CdSnGeO₄ in Pmc2₁, orthorhombic by hybrid DFT (HSE06) → volume 13.1 Å³ per atom
CdO in R3m by r²SCANh → volume 16.2 Å³ per atom; vs lab value: CdO (Fm-3m): volume = 12.95 Å³/atom (diffraction)
ZrSnPt₃Se₁₀ in P3m1, trigonal by r²SCAN+rVV10+SOC → volume 22.9 Å³ per atom
KAg₂Sb in Fm3̄m, cubic by AM05 → volume 22.8 Å³ per atom
LiAgGeO₃ in P2₁2₁2₁, orthorhombic by optPBE-vdW → volume 12.9 Å³ per atom
AuCuInGaTe₄ in I4̄, tetragonal by PET-OMAD-S (machine-learned potential) → volume 29.7 Å³ per atom
CGe₁₂Si₃ in P3m1, trigonal by hybrid DFT (HSE06) → volume 21.0 Å³ per atom
cobalt disilicide in I4/mcm, tetragonal by DFT (r2SCAN) → volume 11.8 Å³ per atom; vs lab value: CoSi2 (Fm-3m): volume = 12.87 Å³/atom (diffraction)